First-principles data

HSE06+D3(BJ) gives 1T-tantalum ditelluride (P-3m1) a calculated VBM–CBM gap of 0.0 eV. Measurements on TaTe2 (C2/m) find a band gap of 0 eV (metallic, no gap).
r2SCAN meta-GGA predicts that MnIrNiAl (Pmmm) (remark: doubtful: it relaxed to a cell whose proportions differ from the given one's by over 8%) has a volume per atom of 13 Å3/atom.
r2SCAN0 gives In3Al2BP6 (P3m1) (pressure: 4.5 GPa) a calculated lowest direct band-gap energy E_dir of 1.453 eV.
MVS predicts that ZrSnPtS6 (P3m1) (+1% (0001) biaxial strain, out-of-plane dimension fixed) has an average electron effective mass of 0.70 mₑ.